Compound & Space group & System & Functional & Remark & Highest-frequency Γ mode without LO–TO splitting [1/cm] & experimental value \\
\hline
TaW2 & Fmmm & - & GGA-PBEsol & without LO-TO splitting & 195 & - \\
TiN (titanium nitride) & - & -1.2% [110] uniaxial strain & r²SCAN & without LO-TO splitting & 538 & - \\
NbP2 (niobium diphosphide) & #12 & - & PET-OMAD-S (machine-learned potential) & without LO-TO splitting & 396 & - \\
cubic perovskite cesium calcium fluoride & #221 & under 4 GPa & GGA-PBEsol & without LO-TO splitting & 430 & - \\
SbAlN2 & R-3m & - & GGA-PBEsol & without LO-TO splitting & 523 & - \\
rock-salt sodium bromide & - & under 2 GPa & rSCAN & without LO-TO splitting & 169 & NaBr (Fm-3m): highest zone-centre phonon 135 cm⁻¹ (film, far-infrared transmission) \\
diamond (carbon) & - & under 6 GPa & GGA-PBEsol & without LO-TO splitting & 1323 & C (diamond, Fd-3m) at ambient pressure: highest zone-centre phonon 1332 cm⁻¹ (single crystal, T2g, Raman) \\
GaAl2NP2 & #156 & (0001) biaxial strain, ε = -1.5% & GGA-PBEsol & without LO-TO splitting & 579 & - \\
LaCu2 & #191 & - & r²SCAN & without LO-TO splitting & 182 & - \\
hexagonal sodium antimonide & #194 & - & PET-OMAD-S (machine-learned potential) & without LO-TO splitting & 196 & - \\
MgAgSn & #216 & - & GGA-PBEsol & without LO-TO splitting & 198 & - \\
Ti2VC3 & #139 & - & DFT-LDA & without LO-TO splitting & 716 & - \\
CaSn2Sb2 & #164 & - & GGA-PBEsol & without LO-TO splitting & 123 & - \\
LiF (lithium fluoride) & - & under 20 GPa & GGA-PBEsol & without LO-TO splitting & 476 & LiF (Fm-3m) at ambient pressure: highest zone-centre phonon 305.2 cm⁻¹ \\
α-boron & - & under 5 GPa & GGA-PBEsol & without LO-TO splitting & 1213 & - \\
argutite (germanium dioxide) & - & (001) biaxial strain, ε = -2.4% & rigid-ion Morse (force field) & without LO-TO splitting & 1030 & unstrained GeO2 (rutile-type, P42/mnm): highest zone-centre phonon 873 cm⁻¹ (300 K, micro-Raman spectroscopy) \\
NiIr3 & #123 & - & DFT-LDA & without LO-TO splitting & 258 & - \\
Li2AuSn & #216 & - & GGA-PBEsol & without LO-TO splitting & 345 & - \\
cuprite cuprous oxide & - & (001) biaxial strain, ε = -0.5% & GGA-PBEsol & without LO-TO splitting & 659 & unstrained Cu2O (cuprite, Pn-3m): highest zone-centre phonon 605 cm⁻¹ (single crystal, infrared reflectance with Kramers-Kronig transformation) \\
α-germanium telluride & - & - & GGA-PBEsol & without LO-TO splitting & 122 & highest zone-centre phonon 122 cm⁻¹ (rhombohedral, A1 mode, Raman) \\
rock-salt indium phosphide & #225 & - & r²SCAN & without LO-TO splitting & 158 & InP (zinc blende, F-43m): highest zone-centre phonon 302 cm⁻¹ (confocal micro-Raman) \\
marcasite-type RuAs2 & Pnnm & +2% biaxial strain in the (001) plane, other dimensions held & PET-MAD-S 1.6 (machine-learned potential) & without LO-TO splitting & 294 & - \\
w-BN & P63mc & at 3 GPa & GGA-PBEsol & without LO-TO splitting & 1122 & BN (hexagonal, AA' stacking, P63/mmc) at ambient pressure: highest zone-centre phonon 1366 cm⁻¹ (Raman spectroscopy) \\
gamma-molybdenum monocarbide & #187 & under 5 GPa & PET-OMAD-S (machine-learned potential) & without LO-TO splitting & 604 & - \\